DFT results

| Compound | Space group | Case | Functional | Remark | Computed band-gap energy [eV] | observed |
|---|---|---|---|---|---|---|
| Ruddlesden-Popper PbBa2O4 | - | - | QSGW | - | 3.88 | band gap 1.7 eV (tetragonal, powder) |
| K2Sr2Te3 | R-3m | - | vdW-DF-cx | - | 2.06 | - |
| Ge3MoTe3O2F16 | C2 | - | DD-r2SCANH with spin-orbit coupling | - | 3.70 | - |
| Zr5CTe3 | Pnma | - | DFT-r2SCAN | - | 0.00 | - |
| KCa2Ta3O10 | P21/c | - | DFT-HSE06 | - | 4.26 | - |
| NiMgP | Pnma | - | DFT-r2SCAN | - | 0.00 | - |
| Zr15O8 | P31m | - | DFT-r2SCAN | - | 0.00 | - |
| Co2Ni3BaO10 | C2/m | - | DFT-HSE06 | - | 2.78 | - |
| Al2CdSiP4 | I-4 | - | r2SCAN+rVV10 | - | 1.65 | - |
| BPS4 | I-4 | - | DFT-HSE06 | - | 3.41 | BPS4 (alloy, Ibam): band gap 3.3 eV (UV-vis-NIR spectroscopy) |
| YLaTeO6 | P212121 | non-spin-polarized | DFT-r2SCAN | - | 4.05 | - |
| Al2AgLiSe4 | I-4 | - | r2SCAN+rVV10 | - | 2.62 | - |
| RhAg3F6 | C2/m | - | DFT-r2SCAN | - | 1.17 | - |
| SrBi2S4 | Pnma | - | DFT-HSE06 | - | 1.93 | - |
| orthorhombic AlTmO3 | - | - | DFT-HSE06 | 4f levels left out | 7.90 | - |
| LiCa2Os3 | P63/mmc | - | DFT (LDA) | - | 0.00 | - |
| NaLi2Sb | Fm-3m | - | r2SCAN+rVV10 | - | 1.19 | - |
| In13GdSe21 | P3 | - | DFT-HSE06 | - | 1.42 | - |
| PdMg9Si10P20 | P1 | - | DFT-HSE06 | - | 1.18 | - |
| Ca2SnO4 | Pbam | - | G0W0 with spin-orbit coupling | - | 5.17 | band gap 5.05 eV |
| Ta3Sm2NdO12 | P2/c | - | DFT-r2SCAN | 4f levels left out | 4.50 | - |
| C53O | R3m | - | DFT-HSE06 | - | 0.73 | - |
| NaBeB3O6 | C2221 | - | DFT-HSE06 | - | 6.54 | - |
| Mg3Si4O10F2 | Cc | - | DFT-HSE06 | - | 7.47 | - |
| Cu16Zn7SnSi8Te16S16 | P2 | - | r2SCANh | - | 1.56 | - |
| K2NiF4-type Ca2GeO4 | I4/mmm | - | DFT-HSE06 | - | 5.09 | - |
| Ga4BeLiAs5 | I-4 | - | HSEsol | - | 1.63 | - |
| Ir8Ba7LiF48 | P1 | - | DFT-HSE06 | - | 0.00 | - |
| MoO3 | P6322 | - | DFT-HSE06 | - | 2.47 | MoO3 (orthorhombic alpha-MoO3, Pnma): band gap 3.2 eV |
| Ti2HfO6 | I41/amd | - | DFT-HSE06 | - | 3.65 | - |
| Al8C3N4 | Cm | - | r2SCANh | - | 2.42 | - |
| TaSn2Ba3KO10 | I4mm | - | DFT-HSE06 | - | 3.19 | - |